DFT results

compound & space group & system & functional & remark & result & observed \\
\hline
BPO$_4$ & #23 & -1.5% uniaxial strain along [100] & LDA & doubtful & hole effective mass m$_h$* harmonically averaged over directions 3.247 m0 & - \\
ordered Sn$_{0.25}$Si$_{0.75}$O$_2$ & #156 & - & PBE & - & theoretical energy band gap 3.24 eV & - \\
intermetallic HfAuGa & #187 & +1.5% biaxial strain in the (0001) plane & vdW-DF-C09 & - & average volume per atom 17.9 Å³/atom & - \\
fcc Li & - & +1% biaxial strain in the (111) plane & MS2 & - & density of electronic states g(E) within roughly 0.2 eV on either side of the Fermi level 0.478 states/eV per atom; average band velocity magnitude at E$_F$ 8.219 10⁵ m/s; strain energy per atom 0.495 meV per atom; average in-plane stress (tensile positive) 0.334 GPa & - \\
Co2GaAl & P4/mmm & +3% uniaxial strain along [110], other dimensions held & LDA & - & density of electronic states g(E) within roughly 0.2 eV on either side of the Fermi level 0.546 states/eV per atom; average band velocity magnitude at E$_F$ 2.516 10⁵ m/s & - \\
Re3Co5 & Pmm2 & - & MACE-MPA-0 (machine-learned potential) & - & G$_{VRH}$ 100.4 GPa; modulus of elasticity (Hill average) 266.6 GPa & - \\
ordered Zr$_{0.5}$Ti$_{0.5}$O$_2$ & #7 & on the lattice of HfZrO4 & PBE & - & theoretical energy band gap 2.77 eV & unstrained Zr0.5Ti0.5O2 (alloy, Pbcn): band gap = 3.65 eV (diffuse reflectance at room temperature) \\
ZrMoN$_2$ (zirconium molybdenum nitride) & #164 & - & PBEsol & - & theoretical density 8.232 g cm⁻³; mean nearest-neighbour (NN) spacing 2.207 angstrom; length of lattice vector a 2.937 angstrom; cell parameter along the c axis 5.811 angstrom; Zr-site bond length averaged over the 6 nearest neighbours 2.288 angstrom & - \\
ZnGeN2 & R3m & +1% uniaxial strain along [0001] & PBEsol & doubtful & shortest bond length from N to its first coordination sphere 1.783 angstrom & - \\
B$_6$N$_5$As & #8 & - & r2SCAN & - & electron effective mass m* 0.44 m0 & - \\
Ba$_3$Al$_2$Si$_2$ (barium aluminum silicide) & #71 & -3% biaxial strain in the (100) plane & PBEsol & - & theoretical energy band gap 0.00 eV & - \\
Sb$_2$Se$_3$ & #62 & -1.5% uniaxial strain along [001] & PET-OMat-S+D3(BJ) (machine-learned potential) & - & strain energy per atom 0.812 meV per atom; σ (uniaxial, tension positive) -0.671 GPa & - \\
goethite (HFeO$_2$) & #62 & - & PBE & - & average volume per atom 8.8 Å³/atom & volume = 8.63 Å³/atom (273 K, diffraction) \\
Si3P4 & P63/m & - & PET-OMAD-S (machine-learned potential) & - & E$_{form}$ 0.06 eV/atom & - \\
Ag$_2$ZnSnH$_8$ (silver zinc tin hydride) & #156 & - & LDA & - & density of electronic states g(E) within roughly 0.4 eV on either side of the Fermi level 0.101 states/eV per atom & - \\
hydrophilite (CaCl$_2$) & - & +2% biaxial strain in the (100) plane & MS2 & - & theoretical smallest valence-to-conduction band gap at the same k-point 6.164 eV & unstrained CaCl2 (Pnnm): band gap = 10.5 eV (single crystal, XPS and quantum yield) \\
ordered Ga$_{0.5}$In$_{0.5}$As$_{0.5}$Sb$_{0.5}$ & #160 & +3% uniaxial strain along [0001] & PBEsol+D3(BJ) & - & strain energy per atom 7.101 meV per atom; σ (uniaxial, tension positive) 2.902 GPa & - \\
β-NaFeO2-type MgSiN$_2$ & - & - & SevenNet-l3i5 (machine-learned potential) & - & average volume per atom 10.9 Å³/atom & - \\
Ni$_2$Ge (nickel germanide) & #194 & at 10 GPa & MACE-MPA-0 (machine-learned potential) & - & average volume per atom 11.3 Å³/atom & - \\
intermetallic MnAuZn$_2$ & #123 & - & PBE & - & magnetic moment per atom 0.65 Bohr magnetons per atom & - \\
BiNiO$_3$ (bismuth nickel oxide) & #161 & - & SevenNet-l3i5 (machine-learned potential) & doubtful: it relaxed to a cell whose proportions differ from the given one's by over 8% & average volume per atom 12.8 Å³/atom & - \\
AgSeVO$_5$ & #57 & - & PBEsol & doubtful & electron effective mass m* 0.87 m0 & - \\
KBiSn$_2$O$_6$ (potassium bismuth tin oxide) & #225 & - & PBE & - & bulk elastic modulus 146 GPa & - \\
intermetallic Cu$_6$Ir$_3$Pt & #187 & - & LDA & - & average volume per atom 12.5 Å³/atom & - \\
rock-salt LaN & Fm-3m & - & SevenNet-l3i5 (machine-learned potential) & - & bulk elastic modulus 127 GPa & bulk modulus = 135 GPa (rocksalt (B1), powder, 300 K, high-pressure XRD) \\
Al7P2As5 & R3m & - & PET-MAD-S 1.6 (machine-learned potential) & - & G$_{VRH}$ 41.63 GPa; modulus of elasticity (Hill average) 104.4 GPa; elastic constant C$_{11}$ 134.4 GPa; elastic constant C$_{12}$ 43.05 GPa; elastic constant C$_{13}$ 34.32 GPa; elastic constant C$_{33}$ 144.4 GPa & - \\
Ba2TiSnO6 & Pmm2 & +2.4% biaxial strain in the (100) plane, other dimensions held & PBE & doubtful & hole effective mass m$_h$* harmonically averaged over directions 1.191 m0; strain energy per atom 12.83 meV per atom & - \\
diamond (C) & - & -1% biaxial strain in the (001) plane & PBEsol+D3 & - & theoretical energy band gap 3.98 eV & unstrained C (diamond, Fd-3m): band gap = 5.45 eV (298 K) \\
Ga$_2$BP$_3$ & #44 & - & PBEsol+D3(BJ) & - & hole effective mass m$_h$* harmonically averaged over directions 0.245 m0 & - \\
B1 CdO & - & - & PBEsol & - & average volume per atom 13.0 Å³/atom & volume = 12.94 Å³/atom (diffraction) \\
ordered ZnS$_{0.5}$Se$_{0.5}$ & #156 & +4.5% biaxial strain in the (0001) plane & HSE06@PBE & - & theoretical energy band gap 2.35 eV & - \\
Li$_3$Br$_2$I & #139 & - & MACE-MPA-0 (machine-learned potential) & - & average volume per atom 23.5 Å³/atom & - \\